| Crystal | Space group | System | Method | Cell volume per atom [Å^3/atom] | experiment |
|---|---|---|---|---|---|
| Ba5B3CN5 | I4mm | - | r2SCAN | 19.6 | - |
| Al1 Nb4 Sn2 Zr1 | I4/mcm, No. 140 | - | PBE | 19.2 | - |
| In3 Te4 | R-3m, No. 166 | - | r²SCAN+rVV10 | 31.0 | - |
| Ni1 Si1 Zr1 | Pnma, No. 62 | - | r2SCAN | 14.8 | - |
| Ga5 Ni4 Sb1 | P3m1, No. 156 | - | r2SCAN | 14.4 | - |
| Ir4 O1 Sb4 Zr4 | Cmm2, No. 35 | ISPIN = 1 | r2SCAN | 20.1 | - |
| I6 In2 Zr1 | P21/c, No. 14 | - | r²SCAN+rVV10 | 39.0 | - |
| Al4 Sr1 | I4/mmm, No. 139 | - | r²SCAN+rVV10 | 22.1 | - |
| IrBO3 | R-3c | - | r2SCAN | 9.2 | - |
| Li2BaCaH6 | I-42m | - | r2SCAN | 11.4 | - |
| Bi2 Ni3 Sb2 | P-3m1, No. 164 | - | r2SCAN | 20.5 | - |
| K2 P2 Pd1 | Cmcm, No. 63 | - | r²SCAN+rVV10 | 25.7 | volume 26.05 Å³/atom (diffraction) |
| Al1 In1 O6 Te1 | P312, No. 149 | - | r2SCAN | 11.1 | - |
| N1 Ru1 V1 | P3m1, No. 156 | - | r²SCAN+rVV10 | 10.5 | - |
| Be1 K2 O2 | P21/c, No. 14 | - | r²SCAN+rVV10 | 15.6 | - |
| Ba1 Fe2 O6 Sr1 | P4/mmm, No. 123 | - | r2SCAN | 11.7 | - |